zinc-blende GaSb [F-43m] | PBE+D3 | longitudinal wave velocity vl: 4.07 km s⁻¹ | vT: 2.36 km s⁻¹ | characteristic Debye temperature Θ: 252 K [measured: longitudinal speed of sound = 4.26 km/s (298 K), transverse speed of sound = 2.52 km/s, Debye temperature = 274 K (zincblende, 200 K, calorimetric)]
CuHg(SeO3)2 [P21/c, No. 14] | vdW-DF2 | ΔHf: -0.7 eV per atom
Ba2ZnSi2O7 [C2/c, No. 15], lattice parameters and atomic positions from r2SCAN+rVV10 | r2SCAN (remark: of the electrons alone, at long wavelengths) | optical index n: 1.74 | birefringence: 0.0238
Ti2CS [P63/mmc, No. 194] | r2SCAN+rVV10 | B0: 193 GPa [measured: bulk modulus = 145 GPa (sound velocities)]
Y2Mo4O15 [P21/c, No. 14] | r2SCAN+rVV10 | lattice parameter a: 6.747 Å | unit-cell parameter b: 9.588 Å | c-axis length: 10.484 Å | angle β between lattice vectors a and c: 105.64 deg [measured: a = 6.811, b = 9.583, c = 10.512 Å (monoclinic, single crystal, 293 K, single-crystal X-ray diffraction, on the paper's own axes)]
NH6AsO4 [I-42d, No. 122] | r2SCAN0 | calculated minimum vertical gap between the valence and conduction bands: 7.66 eV
YVO4 [I41/amd, No. 141] | PBEsol | c-axis length: 6.240 Å [measured: a = 7.123, c = 6.292 Å (zircon type)]
stibnite Sb2S3 [Pnma] | r2SCANh (remark: without LO-TO splitting) | ω_max(Γ): 357 cm^-1